DFT results

crystal  space group  case  measured  theory  remark  result
ordered Hf₀.₅Zr₀.₂₅Ti₀.₂₅S₂  No. 10  -  -  PBE+D3(BJ)  doubtful  electron effective mass 0.58 mₑ
titanium sulfide TiS₂  -  nanosheet, on the lattice of TiSe2  -  DFT (PBE)  -  lowest optical phonon frequency at Γ (imaginary shown as negative) 60.03 1/cm
vanadium tin sulfide VSnS₄  No. 164  -  -  DFT-LDA  -  magnetic moment per atom 0.16 μ_B/atom
zirconium titanium molybdenum nitride Zr₂TiMoN₄  No. 119  +1% biaxial strain in the (001) plane  -  PET-OMAD-S (machine-learned potential)  -  E(ε) − E(0) 4.088 meV/atom; avg. in-plane stress (+ = tension) 5.877 GPa
Cr₂FeS₂Se₂  No. 12  -0.8% biaxial strain in the (001) plane  -  MACE-MPA-0 (machine-learned potential)  -  volume per atom 17.6 A^3/atom
TaSiC2  P63mc  -  -  r2SCAN meta-GGA  -  E_form -0.11 eV atom⁻¹
ZrMoGeSi3  Amm2  -0.75% uniaxial strain along [100]  -  PET-OMAD-S (machine-learned potential)  -  volume per atom 15.0 A^3/atom
YAl2BSb4  P3m1  -  -  DFT (PBE)  -  E_form 0.08 eV atom⁻¹
6H-ZnS  -  started as P63mc (form 2)  -  Stillinger-Weber (force field)  -  stiffness matrix element C44 20.55 GPa; energy relative to wurtzite 0.00 meV/atom
lutetium scandium tantalum oxide LuScTa₂O₈  No. 3  -  -  MACE-MPA-0+D3(BJ) (machine-learned potential)  -  lowest optical phonon frequency at Γ (imaginary shown as negative) 93.31 1/cm
ordered Ga₀.₂₅Al₀.₇₅Sb₀.₅As₀.₅  No. 6  +2% uniaxial strain along [010], other dimensions held  -  r2SCAN meta-GGA  -  lowest optical phonon frequency at Γ (imaginary shown as negative) 57.60 1/cm
intermetallic Co₃Pd₃In₂Bi₂  No. 25  -  -  DFT (PBE)  -  magnetic moment per atom 0.25 μ_B/atom
NbNO5  P4/nmm  -  -  r2SCAN meta-GGA  -  theoretical band gap 2.45 eV
Ag  -  -  -  PBE+rVV10L  -  average electron speed at the Fermi level 14.19 10⁵ m/s
intermetallic CoNiCuAl₃  No. 63  at 6 GPa  -  DFT (PBEsol)  -  density of states within about 0.4 eV of the Fermi energy 0.469 states/eV per atom
tetragonal YOCl  No. 129  +3% biaxial strain in the (001) plane  -  rev-vdW-DF2  -  harmonic mean of the directional hole effective masses 1.031 mₑ
Ga2TeSe  P63mc  -  -  r2SCAN+D3(BJ)  doubtful  lowest optical phonon frequency at Γ (imaginary shown as negative) 30.55 1/cm
Li₂GeMoO₆  No. 148  at 8 GPa  -  DFT-LDA  -  electron effective mass 1.46 mₑ
Ba2SrTi3O9  Cm  -1% biaxial strain in the (001) plane  -  rigid-ion Morse (force field)  doubtful  volume per atom 12.4 A^3/atom
molybdenum tin silicide MoSnSi  No. 153  -1% biaxial strain in the (0001) plane  -  HSE06@PBE  -  theoretical band gap 0.58 eV
cubic Laves phase Al₂Y  -  -  -  DFT (PBE)  -  lowest optical phonon frequency at Γ (imaginary shown as negative) 156.1 1/cm
ordered AlTa₀.₅Nb₀.₅O₄  No. 8  -  -  DFT-LDA  -  harmonic mean of the directional hole effective masses 2.822 mₑ
barium calcium tungsten oxide Ba₂CaWO₆  No. 87  +2.4% biaxial strain in the (110) plane, other dimensions held  unstrained Ba2CaWO6 (I4/m): optical gap = 3.6 eV (at room temperature, from the onset of optical absorption)  HSE06@PBE  -  theoretical band gap 4.63 eV
Sb₂S₃  -  nanosheet  -  DFT (PBEsol)  -  electron affinity (EA) 5.17 eV
intermetallic Mn₂FePd  No. 123  -  -  SevenNet-l3i5 (machine-learned potential)  -  VRH shear modulus G 47.63 GPa; E_VRH 131.3 GPa; stiffness matrix element C11 209.8 GPa; stiffness matrix element C12 132.5 GPa; stiffness matrix element C13 177.3 GPa; stiffness matrix element C33 299.4 GPa
barium titanium tin oxide Ba₂TiSnO₆  No. 225  -2.4% biaxial strain in the (001) plane  -  rigid-ion Morse (force field)  -  E(ε) − E(0) 12.69 meV/atom; avg. in-plane stress (+ = tension) -6.600 GPa
intermetallic Rb₃Ag₃Bi₂  No. 187  -  -  PET-OMAD-S (machine-learned potential)  -  E_form 0.14 eV atom⁻¹
NbTaScYO₈  No. 3  -1.2% uniaxial strain along [001]  -  r2SCAN meta-GGA  -  electron effective mass 2.21 mₑ
ordered CsSnBr₁.₅I₁.₅  No. 47  +0.75% biaxial strain in the (001) plane  unstrained CsSnBr1.5I1.5 (alloy, Pm-3m): band gap = 1.56 eV (diffuse reflectance)  DFT (PBE)  -  theoretical band gap 0.52 eV
intermetallic Co₂Hg₃Tl  No. 227  -  -  DFT (PBE)  -  a-axis length 12.34 angstrom
ordered MnSe₀.₅Te₀.₅  No. 115  -  -  DFT (PBEsol)  not the ground state  volume per atom 27.2 A^3/atom
tantalum tungsten molybdenum arsenide TaWMo₃As₅  No. 156  -  -  DFT (PBEsol)  -  E_form -0.26 eV atom⁻¹